Computed values

HfNi5 (Cmmm); r2SCAN; density: 10.98 g cm⁻³; average nearest-neighbor distance: 2.490 angstrom; lattice parameter a: 3.646 angstrom; lattice parameter b: 10.71 angstrom; unit-cell parameter c: 3.654 angstrom; avg. NN distance at the Ni site (12 neighbors): 2.556 angstrom
Al$_7$P$_2$NSb$_4$ (R3m); r2SCAN; density: 3.732 g cm⁻³; average nearest-neighbor distance: 2.386 angstrom; lattice parameter a: 4.060 angstrom; unit-cell parameter c: 70.31 angstrom; avg. NN distance at the N site (4 neighbors): 2.251 angstrom
RhAgSi$_2$ (P2$_1$/m); PBEsol; density: 7.286 g cm⁻³; average nearest-neighbor distance: 2.485 angstrom; lattice parameter a: 3.527 angstrom; lattice parameter b: 3.709 angstrom; unit-cell parameter c: 9.377 angstrom; angle between the a and c axes of the conventional cell: 97.16 deg
AlHgSbS (R3m); r2SCAN; density: 5.682 g cm⁻³; average nearest-neighbor distance: 2.464 angstrom; lattice parameter a: 4.317 angstrom; avg. NN distance at the Hg site (4 neighbors): 2.708 angstrom
MgSe$_2$ (C2/c); PBEsol; density: 4.179 g cm⁻³; average nearest-neighbor distance: 2.502 angstrom; lattice parameter a: 9.987 angstrom; lattice parameter b: 4.046 angstrom; unit-cell parameter c: 7.380 angstrom; angle between the a and c axes of the conventional cell: 103.7 deg
Sn$_2$ZrLa$_2$ (Immm); r2SCAN; density: 6.587 g cm⁻³; average nearest-neighbor distance: 3.123 angstrom; lattice parameter a: 4.550 angstrom; lattice parameter b: 6.663 angstrom; unit-cell parameter c: 10.08 angstrom; avg. NN distance at the Zr site (4 neighbors): 2.927 angstrom
PbGeO$_4$ (Cmmm); PBEsol; density: 8.116 g cm⁻³; average nearest-neighbor distance: 1.948 angstrom; lattice parameter a: 6.623 angstrom; lattice parameter b: 6.752 angstrom; unit-cell parameter c: 3.146 angstrom; avg. NN distance at the Pb site (6 neighbors): 2.151 angstrom
Ga$_2$MgAg$_2$Y$_2$ (P1), Cm site ordering; r2SCAN; density: 6.324 g cm⁻³; average nearest-neighbor distance: 2.806 angstrom
Sb4SeO7 (P-1); rev-vdW-DF2; density: 5.877 g cm⁻³; average nearest-neighbor distance: 2.061 angstrom; lattice parameter a: 6.601 angstrom; lattice parameter b: 6.677 angstrom; unit-cell parameter c: 9.505 angstrom; average distance from the Sb site to its first coordination shell: 2.054 angstrom
AgCdTi$_4$ (Pmmn); PBEsol; density: 6.671 g cm⁻³; average nearest-neighbor distance: 2.792 angstrom; lattice parameter a: 2.848 angstrom; lattice parameter b: 12.69 angstrom; unit-cell parameter c: 5.670 angstrom; avg. NN distance at the Ag site (12 neighbors): 2.940 angstrom
Gd3Al5O12 (Ia-3d); PBEsol; density: 6.015 g cm⁻³; average nearest-neighbor distance: 1.875 angstrom; lattice parameter a: 12.08 angstrom; average distance from the Al site to its first coordination shell: 1.853 angstrom; vs experiment: density = 5.97 g/cm³ (garnet, theoretical (X-ray) density), a = 12.12 Å (garnet)
ordered Zr$_{1.5}$Ti$_{0.5}$InC (P3m1); r2SCAN; density: 6.792 g cm⁻³; average nearest-neighbor distance: 2.466 angstrom; lattice parameter a: 3.310 angstrom; unit-cell parameter c: 14.82 angstrom; avg. NN distance at the Ti site (3 neighbors): 2.176 angstrom
Bi6Se4S2Te3 (C2/m); HSE06+D3; density: 7.338 g cm⁻³; average nearest-neighbor distance: 2.859 angstrom; lattice parameter a: 7.262 angstrom; lattice parameter b: 12.58 angstrom; unit-cell parameter c: 10.28 angstrom; angle between the a and c axes of the conventional cell: 103.5 deg
Ni$_4$Fe$_5$Si$_3$ (Imm2), Imm2 ordering, 50% unlike pairs; PBEsol; density: 7.816 g cm⁻³; average nearest-neighbor distance: 2.372 angstrom; lattice parameter a: 3.947 angstrom; lattice parameter b: 11.88 angstrom; unit-cell parameter c: 5.423 angstrom
TiMo$_2$S$_2$Se$_4$ (P$\bar{3}$m1); r2SCAN+rVV10; density: 5.727 g cm⁻³; average nearest-neighbor distance: 2.503 angstrom; lattice parameter a: 3.350 angstrom; unit-cell parameter c: 18.49 angstrom; avg. NN distance at the Mo site (6 neighbors): 2.551 angstrom
Pd$_4$La$_2$GeSb$_3$ (P$\bar{4}$m2); r2SCAN; density: 8.585 g cm⁻³; average nearest-neighbor distance: 2.795 angstrom; lattice parameter a: 4.592 angstrom; unit-cell parameter c: 10.47 angstrom; average distance from the Pd site to its first coordination shell: 2.642 angstrom
Zn$_2$WZr$_5$ (I4/mmm); r2SCAN; density: 8.196 g cm⁻³; average nearest-neighbor distance: 2.932 angstrom; lattice parameter a: 4.884 angstrom; unit-cell parameter c: 13.09 angstrom; avg. NN distance at the Zr site (14 neighbors): 3.136 angstrom
W2MoPt (R-3m); r2SCAN; density: 17.32 g cm⁻³; average nearest-neighbor distance: 2.764 angstrom; lattice parameter a: 2.764 angstrom; unit-cell parameter c: 28.63 angstrom; avg. NN distance at the Pt site (12 neighbors): 2.787 angstrom
HgIrBa$_2$N (P4/mmm); r2SCAN; density: 8.709 g cm⁻³; average nearest-neighbor distance: 2.627 angstrom; lattice parameter a: 5.857 angstrom; unit-cell parameter c: 3.788 angstrom; avg. NN distance at the Ir site (2 neighbors): 1.894 angstrom
Zr$_2$TiNb$_2$N$_5$ (R3m); r2SCAN; density: 7.332 g cm⁻³; average nearest-neighbor distance: 2.210 angstrom; lattice parameter a: 3.146 angstrom; unit-cell parameter c: 38.54 angstrom; avg. NN distance at the Nb site (6 neighbors): 2.227 angstrom
Pd$_5$VSi (P4/mmm); r2SCAN; density: 9.760 g cm⁻³; average nearest-neighbor distance: 2.527 angstrom; lattice parameter a: 3.909 angstrom; unit-cell parameter c: 6.804 angstrom; avg. NN distance at the V site (12 neighbors): 2.764 angstrom
MgSn2HgSe4 (Imma), Imma order with 46% unlike pairs; r2SCAN; density: 6.521 g cm⁻³; average nearest-neighbor distance: 2.857 angstrom; lattice parameter a: 8.149 angstrom; lattice parameter b: 8.224 angstrom; unit-cell parameter c: 11.83 angstrom
Ti$_2$Hg$_3$Rb$_2$S$_8$ (P$\bar{1}$); r2SCAN; density: 4.461 g cm⁻³; average nearest-neighbor distance: 2.456 angstrom; lattice parameter a: 6.555 angstrom; lattice parameter b: 7.966 angstrom; unit-cell parameter c: 9.083 angstrom; avg. NN distance at the Ti site (4 neighbors): 2.277 angstrom
AlLaH$_6$ (R$\bar{3}$m); PBEsol; density: 3.936 g cm⁻³; average nearest-neighbor distance: 1.809 angstrom; lattice parameter a: 4.526 angstrom; unit-cell parameter c: 12.27 angstrom; avg. NN distance at the Al site (6 neighbors): 1.711 angstrom; vs experiment: a = 6.514, c = 6.327 Å (synchrotron powder XRD)
PdZnLa$_4$N$_4$ (Cmmm); r2SCAN; density: 7.251 g cm⁻³; average nearest-neighbor distance: 2.180 angstrom; lattice parameter a: 5.302 angstrom; lattice parameter b: 12.71 angstrom; unit-cell parameter c: 5.324 angstrom; avg. NN distance at the Zn site (2 neighbors): 1.942 angstrom
FeCuP2O6 (R3); PBEsol; density: 3.269 g cm⁻³; average nearest-neighbor distance: 1.627 angstrom; lattice parameter a: 5.385 angstrom; unit-cell parameter c: 16.83 angstrom; avg. NN distance at the P site (6 neighbors): 2.225 angstrom
Pd6AuPt (P4/mmm); r2SCAN; density: 14.03 g cm⁻³; average nearest-neighbor distance: 2.766 angstrom; lattice parameter a: 3.947 angstrom; unit-cell parameter c: 7.832 angstrom; avg. NN distance at the Pt site (12 neighbors): 2.769 angstrom
InSrAs (P$\bar{6}$m2); r2SCAN; density: 5.315 g cm⁻³; average nearest-neighbor distance: 3.016 angstrom; lattice parameter a: 4.786 angstrom; unit-cell parameter c: 4.368 angstrom; avg. NN distance at the In site (3 neighbors): 2.763 angstrom
Ga4BN4Sb (R3m); r2SCAN; density: 5.793 g cm⁻³; average nearest-neighbor distance: 1.939 angstrom; lattice parameter a: 3.059 angstrom; unit-cell parameter c: 49.60 angstrom; avg. NN distance at the N site (4 neighbors): 1.902 angstrom
Mo$_2$RuSi$_2$ (C2/m); r2SCAN; density: 8.176 g cm⁻³; average nearest-neighbor distance: 2.418 angstrom; lattice parameter a: 9.422 angstrom; lattice parameter b: 3.943 angstrom; unit-cell parameter c: 8.628 angstrom; angle between the a and c axes of the conventional cell: 117.8 deg
Hg2Zn3STe4 (R3m); r2SCAN; density: 6.449 g cm⁻³; average nearest-neighbor distance: 2.600 angstrom; lattice parameter a: 4.353 angstrom; unit-cell parameter c: 53.65 angstrom; avg. NN distance at the Hg site (4 neighbors): 2.788 angstrom
Mg$_2$ZnTi (P4/mmm); PBEsol; density: 3.829 g cm⁻³; average nearest-neighbor distance: 2.855 angstrom; lattice parameter a: 4.038 angstrom; unit-cell parameter c: 4.305 angstrom; avg. NN distance at the Mg site (12 neighbors): 2.919 angstrom